Compound, Symmetry, System, Theory, Remark, Result, observed
Ga2AlN3, Cm, +3% uniaxial strain along [100], HSE06@PBE, -, computed lowest direct band-gap energy E_dir 3.642 eV, "Ga2AlN3 (alloy, P63mc): band gap 4.09 eV (film, photoluminescence peak)"
cubic Nb1 Ru1 Si1, F-43m, -, MACE-MPA-0 (machine-learned potential), -, mean atomic volume 17.7 Å^3/atom, -
tetragonal As1 Mg1 Na1, P4/nmm, -, DFT (PBEsol), -, ΔEf -0.62 eV atom⁻¹, -
rhombohedral ordered In0.5Al0.5Sb, R3m, -2% uniaxial strain along [0001], HSE06@PBE, -, computed band gap 0.87 eV, -
carbon, -, isolated sheet, TPSS, doubtful, electron work function 4.14 eV, -
wurtzite aluminum arsenide, -, -, GFN1-xTB (tight binding), -, mean atomic volume 21.7 Å^3/atom, AlAs (F-43m): volume 22.67 Å³/atom (diffraction)
rhombohedral silver bismuth disulfide, R-3m, -, DFT (PBE), -, mean atomic volume 22.6 Å^3/atom, AgBiS2 (P-3m1): volume 22.79 Å³/atom (diffraction)
Se4 Sn1 Zr1, -, "isolated sheet, +1.5% biaxial strain in its plane", DFT (PBEsol), -, electron work function 6.10 eV, -
β-Ge3N4, P63/m, started as P63, DFT (PBE), -, computed lowest direct band-gap energy E_dir 2.192 eV, -
wurtzite SiGe, P63mc, -, HSEsol, -, computed band gap 0.95 eV, "Si0.5Ge0.5 (alloy, amorphous): optical gap 1.45 eV (film, hydrogenated a-Si,Ge:H, about 50 at.% Ge, glow discharge, Tauc plot)"
Cd4SeTe3, P3m1, -, DFT (PBE), -, directionally averaged hole effective mass (harmonic mean) 0.122 m_e, -
orthorhombic sodium niobium oxide, Pnma, -, HSE06@PBE, -, computed lowest direct band-gap energy E_dir 4.136 eV, "NaNbO3 (Pbcm): smallest direct gap 4.45 eV (295 K, spectroscopic ellipsometry)"
hexagonal cadmium sulphide, -, -, DFT (PBE), without LO-TO splitting, highest-frequency Γ mode without LO–TO splitting 280 cm⁻¹, "CdS (F-43m): highest zone-centre phonon 246 cm⁻¹ (film, 4.1 nm, 100 K, in situ resonant Raman)"
SnGeSi2O8, Pm, -1.5% biaxial strain in the (001) plane, DFT (PBEsol), -, electron effective mass m* 0.35 m_e, -
In3GaSe3S, P3m1, "+1.6% biaxial strain in the (0001) plane, other dimensions held", PBE+D3(BJ), -, lowest q = 0 optical phonon frequency ν_opt (minus sign if imaginary) 17.54 cm⁻¹, -
monoclinic Au4 Cu3 Pd1 Sn4, C2/m, "-3.6% uniaxial strain along [001], other dimensions held", DFT-LDA, doubtful, E_strain 13.85 meV per atom, -
CdMnS2, Cm, -, AM05, -, mean atomic volume 22.6 Å^3/atom, -
monoclinic ordered Ga0.75Al0.25P, Cm, -2% biaxial strain in the (010) plane, GFN1-xTB (tight binding), -, mean atomic volume 21.6 Å^3/atom, -
orthorhombic C2 Ca1 O6 Sr1, Pmc2_1, +2.25% biaxial strain in the (001) plane, DFT (PBE), doubtful, electron effective mass m* 1.26 m_e, -
orthorhombic Au1 Pd5 Sn2, Amm2, -, DFT (PBE), -, electronic DOS in a window of about ±0.2 eV centered on the Fermi energy 0.372 states/eV per atom, -
trigonal Mg6 S1 Se1 Te4, P3, -, r2SCAN meta-GGA, -, D_calc 3.506 g cm⁻³; mean nearest-neighbour (NN) spacing 2.616 angstrom; unit-cell parameter a 7.647 angstrom; cell parameter along the c axis 7.175 angstrom; average distance from the Mg site to its 4 nearest neighbors 2.706 angstrom, -
tetragonal O6 Ru1 Sr2 Ti1, I4/m, "+1% biaxial strain in the (001) plane, other dimensions held", DFT (PBE), -, total magnetic moment per atom 0.20 μB/atom, -
Sc2InGaO6, P-6m2, -, SevenNet-l3i5 (machine-learned potential), -, ΔEf -2.53 eV atom⁻¹, -
monoclinic O4 Ta1 V1, P2/m, -, DFT (PBE), not the ground state, mean atomic volume 11.3 Å^3/atom, -
hexagonal germania, P6_322, -, PET-OMat-S (machine-learned potential), -, mean atomic volume 18.1 Å^3/atom, GeO2 (P42/mnm): volume 9.26 Å³/atom (diffraction)
orthorhombic Co1 Gd1 Ni4, Cmmm, "+1.5% uniaxial strain along [100], other dimensions held", WC, -, electronic DOS in a window of about ±0.2 eV centered on the Fermi energy 1.199 states/eV per atom; spin polarization near the Fermi level -53.52 %; largest atomic spin magnetic moment 6.853 Bohr magnetons, -
CuSbS2, C2/c, -, PET-OMAD-S (machine-learned potential), -, mean atomic volume 19.9 Å^3/atom, CuSbS2 (Pnma): volume 20.69 Å³/atom (diffraction)
rhombohedral Ca7 Mn1 O12 Rh2, R32, -, PBE+U, -, ΔEf -2.67 eV atom⁻¹, -
cubic Ga2 Rh1 Ru1, Fm-3m, on the lattice of RuCoGa2, DFT (PBEsol), -, electronic DOS in a window of about ±0.2 eV centered on the Fermi energy 0.249 states/eV per atom; average Fermi velocity 8.621 10⁵ m/s; arithmetic mean of the Voigt and Reuss shear moduli 136.6 GPa; VRH-averaged elastic modulus E 356.3 GPa; elastic stiffness constant C11 470.7 GPa; elastic stiffness constant C12 219.6 GPa, -
fcc Y, Fm-3m, -, DFT-LDA, -, electronic DOS in a window of about ±0.2 eV centered on the Fermi energy 1.450 states/eV per atom; average Fermi velocity 3.716 10⁵ m/s, -
tetragonal Al2 Ni1 Ru1, P4/mmm, -3% biaxial strain in the (001) plane, DFT (PBE), -, mean atomic volume 12.5 Å^3/atom, -
trigonal ordered Mg0.25Zn0.75S, P3m1, -, r²SCAN+D3(BJ)-ATM, -, lowest q = 0 optical phonon frequency ν_opt (minus sign if imaginary) 51.94 cm⁻¹; average electronic part of the relative permittivity 4.969; mean long-wavelength refractive index 2.229; optical birefringence (extraordinary minus ordinary) -0.016, -